compound  space group  case  experimental value  theory  remark  result
Pb6SnS7  R-3  -3% uniaxial strain along [11-20]  -  PET-OMAD-S (machine-learned potential)  -  strain energy 2.999 meV per atom; axial stress under uniaxial loading (tensile positive) -1.246 GPa
zinc-blende hafnium carbide  -  -  -  GW (G₀W₀@PBE)  doubtful: the step to a band edge, which was taken from another method's bands, may not hold here  calculated direct gap E_g,dir 0.612 eV
ReRu  P3m1, #156  +3% (0001) biaxial strain, out-of-plane dimension fixed  -  GGA-PBEsol  -  calculated energy gap 0.00 eV
CdSn3O4  -  sheet, +2% uniaxial strain in its plane, at right angles to a shortest lattice vector  -  GGA-PBEsol  doubtful  E_vac − E_VBM 4.51 eV
ordered Si0.5Sn0.5  P63mc, #186  -  -  r²SCAN  -  calculated direct gap E_g,dir 0.434 eV
titanium monosilicide  Cmmm, #65  under uniaxial strain of +2% in the [100] direction, other dimensions fixed  -  GGA-PBE  -  lowest optical-branch frequency at the BZ center (negative for an imaginary mode) 132.5 1/cm
PdSiW  Cm, #8  -  -  r²SCAN  -  density of states N(E) averaged over approximately E_F ± 0.4 eV 0.523 states/eV per atom
ordered PbZr0.5Ti0.5O3  Pmm2, #25  -  -  DFT-LDA  -  mean atomic volume 13.2 A^3/atom
MnCoPd3Ni3  P-4m2  -  -  SevenNet-l3i5 (machine-learned potential)  -  mean atomic volume 12.9 A^3/atom
cubic LiO3W  Pm-3m, #221  -  -  r2SCAN+D3(BJ)  -  density of states N(E) averaged over approximately E_F ± 0.2 eV 0.195 states/eV per atom
ZrSiO4  Cmc21  -  ZrSiO4 (I41/amd): volume 10.94 Å³/atom (diffraction)  GGA-PBEsol  -  mean atomic volume 23.4 A^3/atom
Ag2Sc  I4/mmm, #139  -  -  MACE-MPA-0 (machine-learned potential)  -  mean atomic volume 19.2 A^3/atom
PbSSeZn  Pmm2, #25  -  -  PET-MAD-S 1.6 (machine-learned potential)  -  lowest optical-branch frequency at the BZ center (negative for an imaginary mode) 43.09 1/cm
Al3Mg  Cmmm, #65  -  -  WC  -  bulk modulus B 67 GPa
SeZr  P63/mmc, #194  lattice parameters set to ZrTe values  -  r²SCAN  -  density of states N(E) averaged over approximately E_F ± 0.2 eV 0.510 states/eV per atom
AlCsSeTe  Fmmm, #69  +1.5% strain applied along the [010] axis  -  PBE0@PBE  -  calculated direct gap E_g,dir 3.744 eV
sellaite (magnesium fluoride)  -  under 5 GPa pressure  MgF2 (P42/mnm) at ambient pressure: band gap 12.4 eV (reflectance)  GW (G₀W₀@PBEsol)  -  calculated direct gap E_g,dir 11.79 eV
LaNb2O8Sc  C2, #5  -  -  MACE-MPA-0+D3(BJ) (machine-learned potential)  without LO-TO splitting  ω_max(Γ) 777 1/cm
B5InN6  P-62m, #189  under 6 GPa pressure  -  GFN1-xTB (tight binding)  -  conduction-band effective mass 0.32 m_e
ScN  Fm-3m  +2% uniaxial strain along [111]  -  MACE-MPA-0 (machine-learned potential)  -  strain energy 5.779 meV per atom; axial stress under uniaxial loading (tensile positive) 8.049 GPa
Br6CdCs2Pb  P4/mmm, #123  -  -  HSE  -  calculated energy gap 1.51 eV
ordered Al1.5Ga0.5O3  R-3, #148  -  Al1.5Ga0.5O3 (alloy, R-3c): band gap 7.88 eV (film, XPS energy-loss onset)  HSE06@PBE  -  calculated direct gap E_g,dir 6.736 eV
ordered Rb0.5K0.5Cl  P4/mmm, #123  -2.4% strain applied along the [001] axis  unstrained Rb0.5K0.5Cl (alloy, rock salt, Fm-3m): density 2.434 g/cm³ (300 K, X-ray density)  GGA-PBE  -  a 3.928 Å; unit cell dimension c 15.32 Å; D_calc 2.747 g/cm³; mean NN distance 3.363 Å; minimum first-shell distance around K 3.339 Å; largest K–ligand distance in the first coordination shell 3.347 Å
tantalum arsenide  I41md, #109  -  -  GGA-PBE  -  Hill shear modulus 89.67 GPa; VRH-averaged elastic modulus E 230.0 GPa; c11 283.2 GPa; c12 154.8 GPa; c13 122.2 GPa; c33 236.3 GPa